GGA-PBEsol gives Ni2Al5 (space group I4/mmm) (+1.2% uniaxial strain along [110]) a length of lattice vector a of 2.828 angstrom, a unit-cell parameter c of 24.10 angstrom, a density ρ of 4.348 g/cm³, a ⟨d$_{NN}$⟩ of 2.565 angstrom, a minimum first-shell coordination distance d$_{min}$ of Al of 2.448 angstrom and a distance from Al to its farthest first-shell neighbor of 2.906 angstrom. SevenNet-0 (machine-learned potential) predicts that tetragonal ordered W$_{0.75}$Mo$_{0.25}$O$_{3}$ (space group P4/mmm) has a C$_{44}$ of 58.31 GPa, an isotropic Poisson ratio (VRH) of 0.279, a polycrystalline P-wave velocity of 7.776 km/s, a transverse sound velocity v$_{t}$ of the polycrystalline aggregate of 4.304 km/s and a θ$_{D}$ from elastic constants of 587.1 K. GGA-PBE gives fcc titanium a C$_{44}$ of 57.06 GPa, an isotropic Poisson ratio (VRH) of 0.346, a polycrystalline P-wave velocity of 5.829 km/s, a transverse sound velocity v$_{t}$ of the polycrystalline aggregate of 2.828 km/s and a θ$_{D}$ from elastic constants of 365.5 K. When Ti (P63/mmc) is measured, the Poisson's ratio is 0.31 (polycrystal, 298 K), the longitudinal speed of sound is 6.263 km/s and the transverse speed of sound is 3182 m/s (293 K). When Ti (hcp, P63/mmc) is measured, the Debye temperature is 420 K (determined near 4 K). SevenNet-0 (machine-learned potential) predicts that monoclinic ZnMnSb$_{2}$O$_{7}$ (space group C2) (uniaxial [010] strain of +1.6%) has a ΔE vs. the undeformed cell of 0.411 meV per atom and a uniaxial stress (tension positive) of 0.551 GPa. PBE+D3(BJ) gives InVS2Se2 (space group P3m1, no. 156) a V/N of 20.5 Å^3/atom. GGA-PBEsol predicts that rhombohedral AgLaO$_{2}$ (space group R$\bar{3}$m) has a theoretical energy gap of 2.96 eV. GGA-PBEsol predicts that Mg2SnSe3 (space group Immm) (on the lattice of Mg2SnS3) (remark: without LO-TO splitting) has a maximum zone-center phonon frequency (no LO-TO splitting) of 295 cm^-1. GGA-PBE predicts that cubic BiTlCs$_{2}$Br$_{6}$ (space group Fm$\bar{3}$m) (+1.5% isotropic strain within the (001) plane) has a ΔE vs. the undeformed cell of 1.886 meV per atom and an average in-plane stress (σ$_{xx}$ + σ$_{yy}$)/2 (tensile > 0) of 0.466 GPa. r²SCAN gives CdZn$_{3}$SO$_{3}$ (space group No. 6) (+1.5% (001) biaxial strain) (remark: without LO-TO splitting) a maximum zone-center phonon frequency (no LO-TO splitting) of 538 cm^-1. GGA-PBE predicts that Ru2FeNi (space group C2/m) (+1.2% biaxial strain in the (001) plane) has a total magnetic moment per atom of 0.55 μB per atom. PET-OMAD-S+D3(BJ) (machine-learned potential) gives trigonal ordered Ga$_{0.5}$Al$_{0.5}$As (space group P3m1) (-0.75% isotropic strain within the (0001) plane) a ΔE vs. the undeformed cell of 1.228 meV per atom and an average in-plane stress (σ$_{xx}$ + σ$_{yy}$)/2 (tensile > 0) of -1.214 GPa. GGA-PBE predicts that orthorhombic Si$_{2}$CO$_{6}$ (space group C222) (remark: without LO-TO splitting) has a maximum zone-center phonon frequency (no LO-TO splitting) of 1234 cm^-1. r²SCAN gives Sc2AlN3 (space group Immm) (+3% biaxial strain in the (001) plane, other dimensions held) a theoretical minimum vertical band gap of 2.157 eV. GGA-PBEsol predicts that cubic MgCAg$_{3}$ (space group Pm$\bar{3}$m) has a N(E) within ~0.2 eV of E$_{F}$ of 0.167 states/eV per atom, a direction-averaged Drude plasma frequency of 5.328 eV and a (ρλ)_avg over directions of 17.61 10⁻¹⁶ Ω m². GGA-PBEsol gives BaSnP2O8 (space group C2/m) a V/N of 14.1 Å^3/atom. In experiments on it, the volume is 14.13 Å³/atom (293 K, diffraction). r²SCAN gives hexagonal Pb$_{3}$La$_{5}$ (space group P6$_{3}$/mcm) a ΔH$_{f}$ of -0.76 eV per atom. In the lab, it shows a formation enthalpy of -575.7 kJ/mol (direct isoperibol calorimetry). GGA-PBE gives monoclinic V$_{3}$HfO$_{8}$ (space group Pm) an avg. NN distance at the V site (5 neighbors) of 1.880 angstrom. PET-OMat-S (machine-learned potential) gives inverse perovskite AlSc$_{3}$N a lowest optical phonon frequency at Γ (imaginary shown as negative) of 217.7 cm^-1. PBE0@PBE predicts that tetragonal ordered Mg$_{0.25}$Zn$_{0.75}$O (space group I$\bar{4}$2m) (+2.4% biaxial strain in (001), no Poisson relaxation) has a theoretical minimum vertical band gap of 3.642 eV. As measured, Mg0.25Zn0.75O (alloy, P63mc) has a band gap of 3.83 eV (film, optical absorption). revPBE predicts that orthorhombic ZnCdNiFe (space group Pmm2) (+2.4% biaxial strain in (001), no Poisson relaxation) has a N(E) within ~0.2 eV of E$_{F}$ of 0.683 states/eV per atom, an average electron speed at the Fermi level of 3.123 10⁵ m/s, a spin polarization near E$_{F}$ of -53.96 % and a maximum spin magnetic moment on a single atom of 2.821 μB. GGA-PBEsol gives tetragonal ScSbGe$_{2}$Te$_{2}$ (space group P4mm) (-1% isotropic strain within the (001) plane) a length of lattice vector a of 3.875 angstrom, a unit-cell parameter c of 9.155 angstrom, a density ρ of 6.852 g/cm³, a ⟨d$_{NN}$⟩ of 2.892 angstrom, a minimum first-shell coordination distance d$_{min}$ of Ge of 2.740 angstrom and a distance from Ge to its farthest first-shell neighbor of 2.941 angstrom. MS2 gives Cs2HgPBr6 (space group P4/mmm) a N(E) within ~0.2 eV of E$_{F}$ of 0.116 states/eV per atom. PET-MAD-S 1.6 (machine-learned potential) predicts that trigonal ordered MgSe$_{0.75}$Te$_{0.25}$ (space group P3m1) (uniaxial [1$\bar{1}$00] strain of +0.8%) has a V/N of 28.2 Å^3/atom. LDA gives Ti7CN6 (space group R-3m) (remark: doubtful: it includes the strain energy of another functional's geometry) a ΔH$_{f}$ of -2.25 eV per atom.